With PBE, we obtain for wurtzite AlN ((11-20) biaxial strain, ε_∥ = -4.5%, ε_⊥ = 0) a total (electronic + ionic) dielectric constant of 8.0. Measurements on unstrained AlN (wurtzite, P63mc) find a static permittivity of 8.5 (approximate).
With PBEsol, we obtain for VCoSi (F-43m) (-1% isotropic strain within the (001) plane) (remark: doubtful) a total (electronic + ionic) dielectric constant of 42.0.
With PBE+D3(BJ), we obtain for cubic BSb a total (electronic + ionic) dielectric constant of 11.9.
Calculations on ordered Sn0.5Ge0.5O2 (Cmmm) with PBE (remark: doubtful) yield a total (electronic + ionic) dielectric constant of 14.6.
Calculations on ZrSi2N4 (R3m) with PBEsol yield a total (electronic + ionic) dielectric constant of 30.0.
With PBE, we obtain for ordered Ge1.5Si1.5N4 (P-6) (+1% isotropic strain within the (0001) plane) a total (electronic + ionic) dielectric constant of 9.2.
Calculations on ordered Hf0.5Zr0.5O2 (P-4m2) (uniaxial [001] strain of +1.6%) with PBEsol yield a total (electronic + ionic) dielectric constant of 66.1. As measured, Hf0.5Zr0.5O2 (alloy) has a static permittivity of 61 (10 nm film, 1 kHz, zero bias, oxygen-deficient (0.1 s ozone dose), mixed orthorhombic/tetragonal, small-signal capacitance).
Calculations on hexagonal ZnS (-0.8% isotropic strain within the (0001) plane) with PBEsol yield a total (electronic + ionic) dielectric constant of 8.7. In the lab, unstrained ZnS (ZnS type) shows a static permittivity of 8.3.
With r²SCAN+D3(BJ)-ATM, we obtain for Al3P2As (Imm2) a total (electronic + ionic) dielectric constant of 9.7.
Calculations on monoclinic ZrO2 with PBEsol yield a total (electronic + ionic) dielectric constant of 20.3. Measurements on ZrO2 (P21/c) find a static permittivity of 25 (monoclinic).
With r2SCAN, we obtain for Sc2NbSbO8 (Cm) a total (electronic + ionic) dielectric constant of 20.1.
With PBEsol, we obtain for rock-salt SrSe (Fm-3m) (+1% isotropic strain within the (001) plane) a total (electronic + ionic) dielectric constant of 11.8. Experimentally, unstrained SrSe (Fm-3m) has a static permittivity of 8.5.
Calculations on CuBr-IV (P4/nmm) (+0.75% biaxial strain in the (001) plane) with PBE+D3(BJ) (remark: doubtful: the cell may not be fully relaxed) yield a total (electronic + ionic) dielectric constant of 11.4. As measured, unstrained CuBr (zincblende, F-43m) has a static permittivity of 8 (298 K).
With r2SCAN, we obtain for α-Ga2O3 (+1.2% isotropic strain within the (0001) plane) a total (electronic + ionic) dielectric constant of 15.0. Experimentally, Ga2O3 (alpha, corundum, R-3c) has a static permittivity of 18.01 (film, along c, 300 K, infrared ellipsometry with LST relation).
With PBEsol, we obtain for MgCl2 (P4_2/mnm) a total (electronic + ionic) dielectric constant of 7.8.
Calculations on SrLaGaO4 (I4mm) with PBEsol yield a total (electronic + ionic) dielectric constant of 32.2. Measurements on SrLaGaO4 (tetragonal) find a static permittivity of 22 (microwave frequencies).
With PBEsol, we obtain for LiCoOSe (R3m) (remark: doubtful) a total (electronic + ionic) dielectric constant of 19.5.
With PBEsol, we obtain for ordered Ge0.5Si0.5O2 (P2) (uniaxial [001] strain of -1.5%) a total (electronic + ionic) dielectric constant of 5.6.
Calculations on HAlO2 (Pa-3) (started as P213) with PBEsol (remark: doubtful) yield a total (electronic + ionic) dielectric constant of 29.2.
Calculations on double perovskite Sr2MgWO6 (I4/m) (pressure: 10 GPa) with PBE yield a total (electronic + ionic) dielectric constant of 17.8.
With r2SCAN, we obtain for strontiofluorite (SrF2) (-0.5% isotropic strain within the (110) plane) a total (electronic + ionic) dielectric constant of 6.5. When unstrained SrF2 (fluorite, Fm-3m) is measured, the static permittivity is 6.2 (298 K).
With PBEsol, we obtain for La2ScAlO6 (I4/m) a total (electronic + ionic) dielectric constant of 33.7.
Calculations on GeHfO4 (Cmmm) with PBE yield a total (electronic + ionic) dielectric constant of 22.0.
Calculations on ScInAl2N4 (I-4) (uniaxial [001] strain of -1.2%) with PBEsol yield a total (electronic + ionic) dielectric constant of 10.9.